At the LDA level, the scandium aluminum oxide Sc3AlO [Pm-3m, No. 221] shows a density of states within about 0.2 eV of the Fermi energy of 0.657 states/eV per atom. According to HSE, In2S2Se [Immm, No. 71] (at the lattice parameters of Sc2S2Se) (remark: without LO-TO splitting) has a top zone-centre optical mode of 382 cm⁻¹. At the GGA-PBEsol level, AgSSeY [P3m1, No. 156] shows a calculated band gap Eg of 1.6 eV. According to HSE, IrRhZnAl [F-43m] (-0.8% biaxial strain in the (110) plane) has a density of states within about 0.2 eV of the Fermi energy of 0.188 states/eV per atom, an average Fermi velocity of 12.10 10⁵ m/s, a strain energy of 2.371 meV per atom and an average in-plane normal stress (+ tensile, − compressive) of -3.644 GPa. At the SG4 level, intermetallic Ti2Rh [I4/mmm, No. 139] (ε_biax = -3.6% in the (001) plane, all other strains zero) shows an average Fermi velocity of 4.922 10⁵ m/s, a strain energy of 58.87 meV per atom and an average in-plane normal stress (+ tensile, − compressive) of -18.02 GPa. At the r²SCAN level, the zirconium titanium oxide Zr5TiO6 [P-6, No. 174] shows a calculated band gap Eg of 0.0 eV. According to HSE, Cd3Mg2S4Se [R3m, No. 160] has an E_form of -1.1 eV atom⁻¹. At the HISS+SOC level, BaO3Sb [R-3, No. 148] ((11-20)-plane biaxial strain: -2.25%) shows a calculated band gap Eg of 2.2 eV. Experiment gives unstrained BaO3Sb (breathing-distorted cubic perovskite, Fm-3m) a smallest direct gap of 2.54 eV (powder, 300 K, diffuse reflectance spectroscopy). According to GGA-PBEsol, WTa2Pt [P4/mmm] (on the lattice of WMo2Pt) (remark: doubtful) has an average Fermi velocity of 4.640 10⁵ m/s and an elastic stiffness constant C11 of 337.4 GPa. According to TM, AsB4NP2 [Pmm2, No. 25] (remark: doubtful: the gap is so narrow that the bands may be inverted) has a directionally averaged hole effective mass (harmonic mean) of 0.285 m0. At the GGA-PBEsol level, intermetallic NiCu2Sn2 [P-6m2, No. 187] shows an E_form of -0.1 eV atom⁻¹. According to SCAN, CaNOY [P4/mmm, No. 123] has a calculated min. direct gap of 1.130 eV. According to evGW@r2SCAN, the indium gallium aluminum nitride InGa2Al2N5 [Cm, No. 8] has a calculated min. direct gap of 3.172 eV. At the HSE level, CMo2NTa2 [P-3m1, No. 164] shows a calculated band gap Eg of 0.0 eV. At the r²SCAN level, Ba2IN2 [C2/c, No. 15] shows a calculated band gap Eg of 0.0 eV. According to r²SCAN, AlAs3Ga2InSb [Amm2, No. 38] ((001)-plane biaxial strain: +3%) (remark: doubtful: the gap is so narrow that the bands may be crossed or inverted) has a calculated min. direct gap of 0.088 eV. At the PET-OMat-S (machine-learned potential) level, Hf3InN [Pm-3m] shows an isotropic aggregate VP of 3.758 km/s, a vt (polycrystal) of 1.429 km/s and a Debye temperature from elastic constants of 184.8 K. At the MACE-MPA-0 (machine-learned potential) level, TaMoN2 [Pmma] shows a lowest optical-branch frequency at the BZ center (negative for an imaginary mode) of 70.28 cm⁻¹. At the r2SCAN+D4 level, the lithium magnesium gallium sulfide LiMg2GaS4 [I-42m, No. 121] shows an effective mass of electrons of 0.34 m0. At the r²SCAN level, Ag2CuSbTe4 [I-42m] (+1% uniaxial strain along [100]) shows a density of states within about 0.2 eV of the Fermi energy of 0.356 states/eV per atom, a strain energy of 0.241 meV per atom and a uniaxial stress (tension positive) of 0.242 GPa. At the HSE level, intermetallic Nb3IrRu2 [P4/mmm, No. 123] shows a volume of 16 Å³/atom. At the PBEsol+D3(BJ) level, BiSeTe [C2/m, No. 12] (at the lattice parameters of SbTeSe) shows a density of states within about 0.2 eV of the Fermi energy of 0.502 states/eV per atom. At the GGA-PBEsol level, Mg2Y2ZnAu3 [I4mm] shows a density of states within about 0.2 eV of the Fermi energy of 0.496 states/eV per atom, a modulus of rigidity (Hill average) of 27.47 GPa, an E_VRH of 73.88 GPa, an elastic stiffness constant C11 of 129.2 GPa, an elastic stiffness constant C12 of 30.81 GPa and an elastic stiffness constant C13 of 71.38 GPa. At the r²SCAN level, Li2MgH4 [I4/mmm] shows a volume of 10 Å³/atom.